Cd4SnO5 in I4, on the lattice of Cd4ZnO5 by HSE06 => computed minimum direct band gap 2.581 eV
C<sub>18</sub>H<sub>14</sub>N<sub>2</sub>O<sub>2</sub>Te<sub>2</sub> in P2<sub>1</sub>/c, monoclinic by HLE17 => computed minimum direct band gap 1.823 eV
CaSeO4 in I41/a by GW (G₀W₀@PBE) => computed minimum direct band gap 6.209 eV
I1 Pb1 Sb1 Se2 in C2/m, No. 12, under 6 GPa pressure by GLLB-SC => computed minimum direct band gap 1.634 eV
PdNa<sub>2</sub>Br<sub>6</sub> in R-3, rhombohedral by MN12-SX => computed minimum direct band gap 2.068 eV
C<sub>9</sub>H<sub>7</sub>As<sub>3</sub> in P-1, triclinic, at 4 GPa by rVV10 => computed minimum direct band gap 0.389 eV
BaNiO3 in P63mc by HSE06 => computed minimum direct band gap 3.179 eV
CuKSe in P6<sub>3</sub>/mmc, hexagonal by PBEsol => computed minimum direct band gap 0.211 eV
X2 phase Y<sub>2</sub>SiO<sub>5</sub>, +1.5% biaxial strain in the (010) plane by HSE06 => computed minimum direct band gap 6.429 eV [experiment: unstrained Y2SiO5 (C2/c): optical gap = 6.69 eV (8 K)]
Bi<sub>2</sub>CaO<sub>6</sub> in P-31m, trigonal by LDA => computed minimum direct band gap 1.336 eV
FeCrSr<sub>4</sub>O<sub>6</sub> in C2/m, monoclinic, +0.8% uniaxial strain along [001] by r2SCAN => computed minimum direct band gap 0.699 eV
CdCsAs<sub>3</sub>O<sub>6</sub> in R3, rhombohedral by HSE06@PBE => computed minimum direct band gap 3.954 eV
chalcopyrite CdSiAs<sub>2</sub> in I-42d, tetragonal, -0.75% biaxial strain in the (100) plane by revM06 => computed minimum direct band gap 2.843 eV [experiment: unstrained CdSiAs2 (chalcopyrite, I-42d): band gap = 1.55 eV (at Γ)]
wolframite-type MgMoO4 in P2/c by rMGGAC => computed minimum direct band gap 3.030 eV [experiment: MgMoO4 (C2/m): optical gap = 4.97 eV (the energy at which the edge's Urbach tails converge, from 100 to 500 K, by optical absorption, on a single crystal)]
ScHgCsCl<sub>6</sub> in P312, trigonal by GW (G₀W₀@HSE06) => computed minimum direct band gap 5.578 eV
Pb<sub>2</sub>P<sub>2</sub>O<sub>7</sub> in C2/m, monoclinic by PBEsol => computed minimum direct band gap 3.143 eV
Sc2Zr2O7 in Fd-3m by mBJ => computed minimum direct band gap 3.212 eV
ZrGeO<sub>4</sub> in Cm, monoclinic, on the lattice of TiGeO4 by DD-r2SCANH => computed minimum direct band gap 6.790 eV
AlCsSe<sub>2</sub> in C2/c, monoclinic by SOGGA => computed minimum direct band gap 2.839 eV
fergusonite TaLuO<sub>4</sub> in C2/c, monoclinic, +0.5% biaxial strain in the (001) plane by SOGGA11 => computed minimum direct band gap 4.554 eV
TaNbO5 in Pmc21 by WC => computed minimum direct band gap 2.719 eV
RaSr2Pb6As6 in P-31m by r2SCAN0 => computed minimum direct band gap 1.369 eV
HgSn<sub>2</sub>Pb<sub>2</sub>S<sub>5</sub> in Cm, monoclinic, +1% biaxial strain in the (001) plane by r2SCAN => computed minimum direct band gap 0.826 eV
Ga8P4As3Sb in P3m1 by HSE06 => computed minimum direct band gap 0.460 eV
Ga<sub>4</sub>Bi<sub>4</sub>Se<sub>8</sub>TeS<sub>3</sub> in Pm, monoclinic by HSE06+D3(BJ) => computed minimum direct band gap 0.174 eV
CdCaPH in P6<sub>3</sub>mc, hexagonal by PBEsol+SOC => computed minimum direct band gap 1.463 eV
LiSrP in P6<sub>3</sub>/mmc, hexagonal by SCAN+rVV10 => computed minimum direct band gap 1.855 eV
HgCdBe<sub>2</sub>Se<sub>4</sub> in I-42m, tetragonal by vdW-DF-cx => computed minimum direct band gap 1.009 eV
Hg3GeO4 in P1, +1.5% biaxial strain in the (100) plane by r2SCANh => computed minimum direct band gap 3.256 eV
ZnO in P3m1, trigonal, +1.2% uniaxial strain along [11-20] by LDA => computed minimum direct band gap 0.854 eV [experiment: unstrained ZnO (P63mc): band gap = 3.37 eV (300 K)]
AgNCO in P2<sub>1</sub>/m, monoclinic, at 4.5 GPa by evGW@r2SCAN => computed minimum direct band gap 5.783 eV
anatase-type SnO<sub>2</sub> by HSE06 => computed minimum direct band gap 3.910 eV, ΔE (vs. Pbcn phase) 48.21 meV atom⁻¹ [experiment: SnO2 (rutile, P42/mnm): band gap = 3.54 eV (298 K, direct)]